HSE06 hybrid DFT predicts that orthorhombic ordered LaP0.25Sb0.25As0.5 (Cmmm, no. 65) (-0.75% biaxial strain in the (001) plane) has a density of states within about 0.2 eV of the Fermi energy of 0.043 states/eV per atom.
r2SCAN meta-GGA predicts that Hg8SeS3Te4 (C2) has an a of 8.904 angstrom, a lattice constant b of 12.53 angstrom, a unit cell dimension c of 8.904 angstrom, a mass density of 7.657 g/cc, an average nearest-neighbor distance ⟨dNN⟩ of 2.656 angstrom and a β (conventional cell) of 90.01 deg.
DFT (PBEsol) gives rhombohedral CoPd (R-3m, no. 166) a mean atomic volume of 12.7 Å3/atom.
HSE06 hybrid DFT gives trigonal AsB5InSb5 (P3m1, no. 156) (remark: doubtful) a calculated Eg of 0.23 eV.
DFT (PBEsol) predicts that tetragonal AlCuTi4 (P4/mmm, no. 123) (-1.5% biaxial strain in the (110) plane) has a mean atomic volume of 15.3 Å3/atom.
r2SCAN meta-GGA gives tetragonal Pd2Rh5Zn (I4/mmm, no. 139) (on the lattice of Pt5Pd2Zn) a density of states within about 0.2 eV of the Fermi energy of 1.487 states/eV per atom.
PBEsol+DMFT gives tetragonal CoFe4Ga5 (P4/mmm, no. 123) a maximum long-time d-shell magnetic moment in the paramagnetic phase of 0.752 Bohr magnetons, a largest instantaneous d-shell magnetic moment of 1.835 Bohr magnetons and a mass enhancement factor of 1.848.
SCAN+rVV10 gives TiNbAs (P4/nmm) a mean atomic volume of 16.2 Å3/atom.
TASK predicts that tetragonal Br2CrFGa (P4/mmm, no. 123) (spins alternating (001) planes) has a density of states within about 0.4 eV of the Fermi energy of 0.117 states/eV per atom and a maximum local spin moment of 3.886 Bohr magnetons.
DFT (PBEsol) gives orthorhombic La2Mn4Sn4Y (Immm, no. 71) (remark: not the ground state) a density of states within about 0.4 eV of the Fermi energy of 1.010 states/eV per atom, a spin polarization near EF of -40.79 % and a maximum local spin moment of 3.212 Bohr magnetons.
SCAN gives orthorhombic CuGe6Y2 (Amm2, no. 38) (remark: doubtful: it includes the strain energy of another functional's geometry) a formation energy of -0.50 eV per atom.
r2SCAN meta-GGA predicts that monoclinic C2N5Ti7 (C2/m, no. 12) (at 4 GPa) has a mean atomic volume of 9.6 Å3/atom.
TPSS predicts that tetragonal CrLa2P4Ru3 (P-4m2, no. 115) has a density of states within about 0.2 eV of the Fermi energy of 0.589 states/eV per atom, a spin polarization near EF of -2.63 % and a maximum local spin moment of 2.685 Bohr magnetons.
r2SCAN meta-GGA gives tetragonal AuNiSi2Zr (I-4m2, no. 119) a mean atomic volume of 15.3 Å3/atom.
DD-RSH-CAM gives C4H20Cl6Ir2O6 (P-1) (at 2 GPa) a calculated lowest direct bandgap of 6.119 eV.
HSE06 hybrid DFT predicts that GaAl4P4As (R3m) has a calculated lowest direct bandgap of 2.762 eV.
r2SCAN meta-GGA predicts that tetragonal IS4Ti2Y (P4/mmm, no. 123) (-2% biaxial strain in the (001) plane) has an a of 4.597 angstrom, a unit cell dimension c of 9.536 angstrom, a mass density of 3.624 g/cc, an average nearest-neighbor distance ⟨dNN⟩ of 2.442 angstrom, a shortest bond length from I to its first coordination sphere of 2.745 angstrom and a longest I bond length in the first coordination shell of 2.745 angstrom.
HSE06 hybrid DFT predicts that orthorhombic Al2CuIr (Cmme, no. 67) (at 1.5 GPa) has a density of states within about 0.2 eV of the Fermi energy of 0.048 states/eV per atom.
OFR2 predicts that trigonal Mo5W4 (P-3m1, no. 164) has a density of states within about 0.2 eV of the Fermi energy of 0.517 states/eV per atom.
MS2 predicts that CrCo2Ge (Fm-3m) has a mean atomic volume of 11.5 Å3/atom.
Measurements on Ta5Ga3 (I4/mcm) find a formation enthalpy of -226.4 kJ/mol (powder, direct synthesis calorimetry at 1373 K). r2SCAN meta-GGA gives Ta5Ga3 (I4/mcm) a formation energy of -0.32 eV per atom.
PET-OMat-S (machine-learned potential) gives hexagonal Sc6Se2Zn (P-62m, no. 189) a Hill-averaged shear modulus GH of 35.44 GPa, an E_Hill of 91.48 GPa, an elastic constant C11 of 114.6 GPa, an elastic constant C12 of 60.61 GPa, an elastic constant C13 of 54.71 GPa and an elastic constant C33 of 92.18 GPa.
HSE06 hybrid DFT gives cubic FeInIr2 (Fm-3m, no. 225) (remark: doubtful: it includes the strain energy of another functional's geometry) a formation energy of -0.29 eV per atom.
HSE06 hybrid DFT predicts that cubic AsF6LiRb2 (Fm-3m, no. 225) (-2.4% uniaxial strain along [001]) has a calculated lowest direct bandgap of 6.267 eV, a strain energy Es of 0.569 meV atom⁻¹ and a uniaxial normal stress (compression negative) of -0.547 GPa.